Simulation summary

At the r²SCAN+SOC level, intermetallic SrZn2Sn2 (P21/m, No. 11) shows an energy of formation of -0.40 eV/atom. According to GGA-PBEsol, intermetallic IrCo4Ag (P3m1, No. 156) has a bulk modulus of 226 GPa. According to DD-r²SCANH, the strontium calcium titanium oxide SrCaTiO4 (Cmcm, No. 63) (at the lattice parameters of SrCaGeO4) has a calculated band gap of 4.18 eV. According to r²SCAN+D3(BJ), C8H6N2O2Te4 (P-1, No. 2) (under an applied pressure of 1.5 GPa) has a volume of 13.1 Å³/atom. According to PET-OMat-S (machine-learned potential), TiOsFeAl (F-43m) has an energy of formation of -0.52 eV/atom. According to GGA-PBEsol, lanthanum scandate (LaScO3) (P2/c, No. 13) (at the lattice parameters of LaLuO3) (remark: doubtful) has a hole mass (harmonic mean over directions) of 1.379 m_e. At the r²SCAN level, the lanthanum scandium indium oxide La2ScInO6 (P21/c, No. 14) (under an applied pressure of 6 GPa) (remark: doubtful) shows a mean electron mass of 0.86 m_e. At the PET-OMAD-S+D3(BJ) (machine-learned potential) level, C2H8N2 (P21/c, No. 14) (under an applied pressure of 1 GPa) shows a volume of 6.1 Å³/atom. In experiments on C2H8N2 (P21/c) at ambient pressure, the volume is 7.19 Å³/atom (296 K, diffraction).